First-principles data

Task: estimate the DFT (PBEsol) result for AlSb in F-43m (at 2 GPa).
Answer: arithmetic mean of the Voigt and Reuss shear moduli 28.88 GPa, VRH Young's modulus 75.06 GPa, elastic stiffness constant C11 88.50 GPa, elastic stiffness constant C12 49.46 GPa and elastic stiffness constant C44 37.54 GPa
In experiments on AlSb (F-43m) at ambient pressure, the shear modulus is 33 GPa (polycrystal, 298 K) and the C12 is 43.41 GPa (single crystal, 298 K). In experiments on AlSb (cubic ZnS structure, F-43m) at ambient pressure, the C11 is 89.4 GPa. In experiments on AlSb (sphalerite, F-43m) at ambient pressure, the C44 is 41.55 GPa (300 K, ultrasonic wave propagation). In experiments on AlSb (zincblende, F-43m) at ambient pressure, the Young's modulus is 79.4 GPa (isotropic polycrystal average).

Task: estimate the DFT (PBEsol) result for zinc-blende AlP in F-43m.
Answer: arithmetic mean of the Voigt and Reuss shear moduli 46.04 GPa, VRH Young's modulus 117.4 GPa, elastic stiffness constant C11 128.4 GPa, elastic stiffness constant C12 66.18 GPa, elastic stiffness constant C44 59.86 GPa and highest Gamma-point phonon wavenumber of the calculated cell 435.0 cm^-1

Q: What does PET-OMAD-S (machine-learned potential) give for YAgO2 in P63/mmc?
A: The arithmetic mean of the Voigt and Reuss shear moduli is 45.00 GPa, the VRH Young's modulus is 119.3 GPa, the elastic stiffness constant C11 is 179.5 GPa, the elastic stiffness constant C12 is 56.59 GPa, the elastic stiffness constant C13 is 78.19 GPa and the elastic stiffness constant C33 is 263.8 GPa.

Q: What does PET-OMAD-S (machine-learned potential) give for ordered Zn0.5Hg0.5S in P-4m2?
A: The arithmetic mean of the Voigt and Reuss shear moduli is 23.44 GPa, the VRH Young's modulus is 63.01 GPa, the highest Gamma-point phonon wavenumber of the calculated cell is 297.4 cm^-1, the mixing enthalpy with respect to F-43m ZnS and F-43m HgS is 16.41 meV/atom, the Poisson's ratio from the Hill-averaged bulk and shear moduli is 0.344 and the speed of sound (longitudinal, polycrystalline) is 3.981 km/s.

Q: What does PET-OMAD-S (machine-learned potential) give for La4PSe3 in Pm-3m?
A: The arithmetic mean of the Voigt and Reuss shear moduli is 21.52 GPa, the VRH Young's modulus is 58.96 GPa, the highest Gamma-point phonon wavenumber of the calculated cell is 182.4 cm^-1, the mixing enthalpy with respect to Fm-3m LaSe and Fm-3m LaP is -49.65 meV/atom, the Poisson's ratio from the Hill-averaged bulk and shear moduli is 0.370 and the speed of sound (longitudinal, polycrystalline) is 4.069 km/s.

Task: estimate the PET-OMAD-S (machine-learned potential) result for B2 TaMo (using the WMo cell parameters).
Answer: arithmetic mean of the Voigt and Reuss shear moduli 66.82 GPa, VRH Young's modulus 185.0 GPa, elastic stiffness constant C11 383.1 GPa, elastic stiffness constant C12 208.9 GPa, elastic stiffness constant C44 55.92 GPa and Poisson's ratio from the Hill-averaged bulk and shear moduli 0.385

Task: estimate the DFT (PBEsol) result for wurtzite GaN in P63mc (-3% isotropic strain within the (0001) plane).
Answer: arithmetic mean of the Voigt and Reuss shear moduli 107.9 GPa, VRH Young's modulus 279.6 GPa, elastic stiffness constant C11 393.3 GPa, elastic stiffness constant C12 174.8 GPa and elastic stiffness constant C13 116.1 GPa
When unstrained GaN (P63mc) is measured, the Young's modulus is 294 GPa, the C11 is 390 GPa (single crystal, 300 K) and the C12 is 145 GPa (single crystal, 300 K). When unstrained GaN (wurtzite, P63mc) is measured, the shear modulus is 121 GPa (single crystal, indentation) and the C13 is 106 GPa.

Q: What does PET-OMAD-S (machine-learned potential) give for rock-salt NaCl in Fm-3m (under an applied pressure of 6 GPa)?
A: The arithmetic mean of the Voigt and Reuss shear moduli is 22.18 GPa, the VRH Young's modulus is 58.32 GPa, the elastic stiffness constant C11 is 116.7 GPa, the elastic stiffness constant C12 is 20.30 GPa, the elastic stiffness constant C44 is 12.39 GPa and the Poisson's ratio from the Hill-averaged bulk and shear moduli is 0.315.
Measurements on NaCl (Fm-3m) at ambient pressure find a Young's modulus of 40 GPa (polycrystal, hot forged) and a C12 of 12.9 GPa (295 K). Measurements on NaCl (NaCl type, Fm-3m) at ambient pressure find a Poisson's ratio of 0.249 (polycrystal, Voigt average from single-crystal elastic constants). Measurements on NaCl (cubic, Fm-3m) at ambient pressure find a C11 of 48.7 GPa (single crystal, 298 K) and a C44 of 12.8 GPa (single crystal, 298 K, adiabatic). Measurements on NaCl (halite, Fm-3m) at ambient pressure find a shear modulus of 15.3 GPa.

Task: estimate the DFT (PBEsol) result for NaHF2 in R-3m (under an applied pressure of 2 GPa).
Answer: arithmetic mean of the Voigt and Reuss shear moduli 7.84 GPa, VRH Young's modulus 22.22 GPa, elastic stiffness constant C11 52.74 GPa, elastic stiffness constant C12 27.98 GPa and elastic stiffness constant C13 39.62 GPa

Q: What does PW91 give for AlB2N3 in I-4m2?
A: The arithmetic mean of the Voigt and Reuss shear moduli is 222.3 GPa, the VRH Young's modulus is 531.9 GPa, the elastic stiffness constant C11 is 651.7 GPa, the elastic stiffness constant C12 is 40.11 GPa and the elastic stiffness constant C13 is 163.1 GPa.

Task: estimate the DFT (PBEsol) result for GaBPSb in P3m1 (-3% strain applied along the [0001] axis).
Answer: arithmetic mean of the Voigt and Reuss shear moduli 65.55 GPa, VRH Young's modulus 162.0 GPa, elastic stiffness constant C11 197.3 GPa, elastic stiffness constant C12 53.46 GPa and elastic stiffness constant C13 38.18 GPa

Task: estimate the DFT (PBEsol) result for diamond cubic Si in Fd-3m.
Answer: arithmetic mean of the Voigt and Reuss shear moduli 61.62 GPa, VRH Young's modulus 151.7 GPa, elastic stiffness constant C11 156.7 GPa, elastic stiffness constant C12 62.40 GPa and elastic stiffness constant C44 73.69 GPa
Measurements on Si (Fd-3m) find a shear modulus of 64 GPa (300 K), a Young's modulus of 170 GPa (single crystal, bulk value), a C11 of 165.7 GPa (cubic, single crystal), a C12 of 63.9 GPa (diamond, single crystal, pure) and a C44 of 79.6 GPa (single crystal, 298 K, adiabatic).

Task: estimate the PET-OMAD-S (machine-learned potential) result for TaNbC in P3m1.
Answer: arithmetic mean of the Voigt and Reuss shear moduli 89.11 GPa, VRH Young's modulus 234.2 GPa, elastic stiffness constant C11 384.8 GPa, elastic stiffness constant C12 109.5 GPa, elastic stiffness constant C13 132.0 GPa and elastic stiffness constant C33 372.8 GPa

Q: What does PET-OMAD-S (machine-learned potential) give for Pb in Fm-3m?
A: The arithmetic mean of the Voigt and Reuss shear moduli is 8.08 GPa, the VRH Young's modulus is 22.66 GPa, the elastic stiffness constant C11 is 44.44 GPa, the elastic stiffness constant C12 is 36.13 GPa, the elastic stiffness constant C44 is 12.57 GPa and the Poisson's ratio from the Hill-averaged bulk and shear moduli is 0.403.
In experiments on it, the shear modulus is 5.59 GPa (293 K, typical value), the Young's modulus is 16 GPa (fcc, 298 K), the C11 is 49.66 GPa (fcc, single crystal, 296 K), the C12 is 39 GPa (single crystal, 300 K), the C44 is 14.98 GPa (fcc, single crystal, 296 K) and the Poisson's ratio is 0.44 (cast).

Task: estimate the DFT (PBEsol) result for cubic K3Sb in Fm-3m.
Answer: arithmetic mean of the Voigt and Reuss shear moduli 7.92 GPa, VRH Young's modulus 20.28 GPa, elastic stiffness constant C11 18.70 GPa, elastic stiffness constant C12 13.72 GPa and elastic stiffness constant C44 16.29 GPa

Q: What does DFT (PBEsol) give for Na2LiF3 in Immm?
A: The arithmetic mean of the Voigt and Reuss shear moduli is 33.90 GPa, the VRH Young's modulus is 84.32 GPa, the highest Gamma-point phonon wavenumber of the calculated cell is 371.0 cm^-1, the Poisson's ratio from the Hill-averaged bulk and shear moduli is 0.244, the speed of sound (longitudinal, polycrystalline) is 6.016 km/s and the transverse acoustic velocity vT in polycrystalline form is 3.503 km/s.